Calculated properties

compound & space group & case & functional & remark & result & measured \\
\hline
monoclinic Ga$_{5}$As$_{3}$Sb$_{2}$ & Cm & ε$_{biax}$ = -3.6% in the (001) plane & PBEsol & - & cell volume per atom 23.8 Å^3/atom & - \\
monoclinic Ge$_{6}$Sn$_{2}$Se$_{7}$Te & Pm & ε$_{biax}$ = +1.5% in the (001) plane & r2SCAN & - & unit-cell edge length a 10.10 Å; unit-cell parameter b 4.089 Å; lattice constant c 10.67 Å; ρ$_{calc}$ 5.469 g/cc; mean nearest-neighbor separation 2.679 Å; minimum first-shell distance around Se 2.582 Å & - \\
trigonal HfSSe & P3m1 & ε$_{biax}$ = +3% in the (0001) plane & PBE+D3(BJ) & - & lowest optical phonon frequency at Γ (imaginary shown as negative) 108.7 1/cm & - \\
alpha-quartz SiO$_{2}$ & P3$_{2}$21 & ε$_{biax}$ = +1.2% in the (0001) plane & PBE & - & lowest optical phonon frequency at Γ (imaginary shown as negative) 104.5 1/cm; average ε$_{∞}$ 2.392 & unstrained SiO2 (α-quartz, P3121): electronic permittivity 2.4 \\
orthorhombic HfPtS$_{2}$Se$_{2}$ & Imm2 & - & PBEsol & - & cell volume per atom 21.3 Å^3/atom & - \\
tetragonal LaIrPb$_{3}$ & I4mm & - & PET-MAD-S 1.6 (machine-learned potential) & - & C11 94.94 GPa; C12 20.68 GPa; C13 47.31 GPa; C33 76.77 GPa; C44 -27.81 GPa & - \\
hexagonal AgCuSn$_{2}$ & P$\bar{6}$m2 & - & PBEsol & - & cell volume per atom 20.3 Å^3/atom & - \\
Ga4Al4As7Sb & Pm & - & HSE06@PBE & - & theoretical E$_{g}$ (direct) 1.165 eV & - \\
monoclinic Ag$_{2}$In$_{2}$GeS$_{6}$ & Cc & - & PBEsol & - & minimum first-shell distance around Ge 2.204 Å; maximum first-shell Ge–neighbour separation r$_{max}$ 2.220 Å & - \\
Li2PNbS6 & R3 & +2% uniaxial strain along [1-100] & optB88-vdW & doubtful & hole eff. mass (directional harmonic avg.) 1.305 m₀ & - \\
SnGeBi$_{4}$Se$_{8}$ & - & two-dimensional structure & rVV10 & doubtful: the k-mesh, or the interpolation on it, may be too coarse & work function 5.64 eV & - \\
Mg2Si & Fm-3m & - & LDA & - & cell volume per atom 20.8 Å^3/atom & volume 21.34 Å³/atom (diffraction) \\